ordered Zr₀.₆₂₅Ti₀.₃₇₅N [Cmm2] was studied in r²SCAN+D3(BJ)-ATM, where its density of states within about 0.4 eV of the Fermi energy equals 0.374 states/eV per atom.

Within PBEsol, UAu₂Al₂ [Cmme] (remark: not the ground state) is found to have a density of states within about 0.4 eV of the Fermi energy of 1.652 states/eV per atom, a spin polarization ratio near the Fermi energy of 67.06 % and a maximum local spin moment of 2.190 μB.

When AgCl (Fm-3m) is measured, the volume is 21.33 Å³/atom (diffraction). Within r2SCAN, rock-salt silver(I) chloride [Fm-3m] is found to have a volume of 21.3 Å3/atom.

Within r2SCAN, FeCoPt₂ (010) [Cm] (6.7-Å-thick slab) is found to have a density of states within about 0.2 eV of the Fermi energy of 0.613 states/eV per atom, a spin polarization ratio near the Fermi energy of -51.39 % and a maximum local spin moment of 3.312 μB.

Within HSE06, YScIrNi (110) [F-43m] (9.2-Å-thick slab) is found to have an electron work function of 3.44 eV.

Within HSE06, cobalt monogermanide (001) [Pnma] (12.1-Å-thick slab) (remark: doubtful: it includes the strain energy of another functional's geometry) is found to have a specific surface energy of 2.00 J/m2.

LiAgCu₁₆ [C2/m] was studied in PET-MAD-S 1.6 (machine-learned potential), where its isotropic aggregate VS equals 2.259 km/s and its elastic Debye temperature θD equals 330.9 K.

Within HSE06+D3, a sheet of CuTeSeCl [P21/c] (1 layer) is found to have an ionisation energy of 6.08 eV.